First-principles data

three-coordinated O vacancy next to the Sn dopant in HfO₂ (Δμ(O) = −1 eV) by VASP (PBEsol, Makov-Payne) → thermodynamic trap depth for the first electron 1.80 eV, optical trap depth of the first electron 3.15 eV, effective U -0.512 eV, Eb 0.393 eV
Ba₃Tm₂O₅Cl₂ (I4/mmm) by r²SCAN → volume 19.7 Å^3/atom
Lu₂CdSe₄ (P2/c) by r2SCAN+rVV10 → E_form -1.67 eV atom⁻¹
ScV₄ (P4/nmm), spin-restricted by GGA-PBE → volumetric mass density 5.33 g/cc, E_coh per atom 5.06 eV atom⁻¹, N(EF) 1.61 per eV per atom
ZnTe, doped with 10^17.7 cm⁻³ Cu and 10^17.5 cm⁻³ S, grown at 830 °C with anion share 0.8 by HSE (33% exact exchange) defect energies in mass action → log₁₀ of the valence-band hole concentration in cm⁻³ 17.41, log10 of the compensating charge density in cm⁻³ 12.6, log₁₀(solubility/cm⁻³) 21.08, dopant supersaturation -0.836 eV
LiBr·H₂O (Cmcm) by r²SCAN → electronic part of the relative permittivity at the r²SCAN level 2.80
Tl2TaOF5 (Cm) by r2SCAN+rVV10 → volumetric mass density 7.91 g/cc, E_coh per atom 5.07 eV atom⁻¹
Rh₇B₃ (P6₃mc) by r²SCAN → E_form -0.27 eV atom⁻¹
elpasolite Cs₂LiYCl₆, start: r²SCAN by G₀W₀@r2SCAN → minimum direct G0W0 band gap (r2SCAN starting point) 8.16 eV, Eg,dir − Eg (G0W0 on r2SCAN) 0.00 eV; vs expt.: band gap 7.5 eV (estimate from optical spectroscopy)
Ag grown at 100 ML/s on Ag(100) held at 345 K by VASP (PBE) → terrace migration barrier 0.447 eV, downward interlayer diffusion barrier 0.585 eV, common logarithm of the number of islands per square centimeter 12.90, exposed seed area fraction after 1 ML of deposition 29.5 %, fraction of atoms intermixed into the seed by exchange 0.0 %
Pd(100) homoepitaxy under +2% strain at 540 K and a deposition rate of 0.3 ML/s by PBE barriers and bonds in kinetic Monte Carlo → common logarithm of the number of islands per square centimeter 12.03, exposed seed area fraction after 1 ML of deposition 3.27 %
DyIrSi₃ (I4mm) by r²SCAN → E_form -0.83 eV atom⁻¹